DFT results

Within HSEsol, honeycomb sodium iridate is found to have a computed band gap of 0.94 eV. Experiment gives Na2IrO3 (C2/m) a band gap of 0.34 eV (monoclinic layered honeycomb, single crystal, 130 K, angle-integrated photoemission with in-situ potassium deposition).

Magnéli phase tetratitanium heptaoxide was studied in r2SCAN+U, where its computed band gap equals 0.64 eV. Experimentally, Ti4O7 (phase not stated) has an optical gap of 0.25 eV (low-temperature phase, approximate, optical absorption onset).

alpha-trilithium nitride (geometry optimized with r2SCAN) was studied in DD-RSH-CAM, where its computed band gap equals 2.70 eV. Measurements on Li3N (P6/mmm) find a band gap of 2.18 eV (hexagonal alpha-Li3N, single crystal, optical measurement).

Within evGW0, cadmium dichloride [R-3m] (geometry optimized at the r²SCAN+rVV10 level) is found to have a computed band gap of 6.22 eV. In experiments on CdCl2 (R-3m), the band gap is 6.4 eV (single crystal, near-normal-incidence reflectance).

Within rev-vdW-DF2, orthorhombic plumbous chloride is found to have a computed band gap of 3.75 eV. In experiments on it, the band gap is 4.86 eV (probably a direct gap, at an unstated temperature, from optical spectra, on microcrystals embedded in NaCl).

Within DD-r2SCANH with spin-orbit coupling, chalcopyrite zinc germanium diarsenide [I-42d] (geometry optimized with r2SCAN) is found to have a computed band gap of 0.87 eV. In experiments on it, the band gap is 1.15 eV.

KEuGeS<sub>4</sub> [P2<sub>1</sub>] (geometry optimized at the r²SCAN+rVV10 level) was studied in LAK, where its computed band gap equals 0.00 eV. Measurements on it find a band gap of 1.71 eV.

Ba3NiSb2O9 [P63mc] was studied in r2SCAN+U, where its computed band gap equals 1.53 eV.

Within revPBE+D3, Be<sub>3</sub>Al<sub>2</sub>Si<sub>6</sub>O<sub>18</sub> beryl is found to have a computed band gap of 5.56 eV. Experimentally, it has a band gap of 8.9 eV (single crystal, 300 K, estimate from VUV reflection and luminescence excitation spectra).

Within RPBE, Tl<sub>2</sub>CeP<sub>2</sub>S<sub>7</sub> [P2<sub>1</sub>/c] (remark: it relaxed far from the starting structure) is found to have a computed band gap of 0.32 eV.

Within LAK, scheelite lithium yttrium tetrafluoride is found to have a computed band gap of 8.62 eV. In the lab, LiYF4 (I41/a) shows an optical gap of 10.7 eV (single crystal, reflection spectra).

Ag2CrO4 [Pnma] (on the r2SCAN structure) was studied in HSE06, where its computed band gap equals 2.48 eV. When it is measured, the band gap is 1.75 eV.

zinc-blende gallium(III) antimonide [F-43m] (geometry optimized at the r²SCAN+rVV10 level) was studied in HISS, where its computed band gap equals 1.20 eV. As measured, it has a band gap of 0.67 eV (298 K).

Within PBE0, sodium indate [R-3m] is found to have a computed band gap of 4.31 eV. Experiment gives it a band gap of 3.85 eV (powder, diffuse reflectance).

Ba<sub>3</sub>InS<sub>4</sub>Cl [I4/mcm] (geometry optimized at the r²SCAN+rVV10 level) was studied in HISS, where its computed band gap equals 4.31 eV.

Within vdW-DF3-opt2, α-bismuth sesquioxide [P2<sub>1</sub>/c] is found to have a computed band gap of 2.17 eV. In the lab, Bi2O3 (P21/c) shows a band gap of 2.8 eV (α, monoclinic).

Within optB88-vdW, hexagonal nickel sulphide is found to have a computed band gap of 0.00 eV. Experimentally, it has a band gap of 0.15 eV (hexagonal NiAs-type, low-temperature phase, single crystal, optical reflectivity).

Within HSE06, CaAlSiN3 [Cc] is found to have a computed band gap of 4.74 eV. Experimentally, CaAlSiN3 (alloy, Cmc21) has a band gap of 5.0 eV.

Within r2SCAN0, sanbornite (barium disilicate) is found to have a computed band gap of 7.71 eV.

Within B3LYP, Rb2TeI6 [Fm-3m] is found to have a computed band gap of 2.48 eV. Measurements on Rb2TeI6 (P4/mnc) find an optical gap of 1.46 eV (300 K, diffuse reflectance).

calcium metavanadate [C2/m] was studied in PBE0 (remark: it relaxed far from the starting structure), where its computed band gap equals 5.38 eV.

Magnéli phase V<sub>5</sub>O<sub>9</sub> (after r2SCAN+U structural relaxation) was studied in HISS, where its computed band gap equals 1.64 eV. In the lab, V5O9 (P-1) shows a band gap of 0.2 eV.

Bi<sub>4</sub>GeTe<sub>7</sub> [P-3m1] was studied in r2SCANh, where its computed band gap equals 1.37 eV. In the lab, it shows a band gap of 0.17 eV (layered, alternating Bi2Te3 quintuple and GeBi2Te4 septuple layers, PbBi4Te7 type, single crystal, 23 K, ARPES).

MnPS3 [C2/m] (on the r2SCAN+rVV10 structure) was studied in PBEsol-1/2, where its computed band gap equals 1.91 eV. When it is measured, the band gap is 3.0 eV.

CoP2 [P21/c] was studied in PBEsol, where its computed band gap equals 0.52 eV. In experiments on it, the band gap is 0.34 eV (powder, temperature dependence of resistivity).

Within DD-r2SCANH, alpha-dilithium oxide (geometry optimized with r2SCAN) is found to have a computed band gap of 8.83 eV. In the lab, it shows a band gap of 8.0 eV (single crystal).

CsLu7S11 [Cmce] was studied in RPBE, where its computed band gap equals 2.15 eV.

Within QSGW, α-tellurium(IV) oxide [P4<sub>1</sub>2<sub>1</sub>2] (geometry optimized with r2SCAN) is found to have a computed band gap of 5.56 eV. Experimentally, it has a band gap of 3.58 eV (powder, 295 K, diffuse reflectance).

Within HSE06, corrected for spin-orbit coupling, kyawthuite (bismuth antimonate) is found to have a computed band gap of 4.06 eV.

monticellite (calcium magnesium orthosilicate) [Pnma] was studied in HSE06, where its computed band gap equals 6.52 eV.

SrMg3SiN4 [I41/a] was studied in rVV10, where its computed band gap equals 2.40 eV. As measured, it has an optical gap of 3.9 eV (tetragonal, UCr4C4-type).

titanium(II) bromide [P-3m1] was studied in PBE0, where its computed band gap equals 3.44 eV.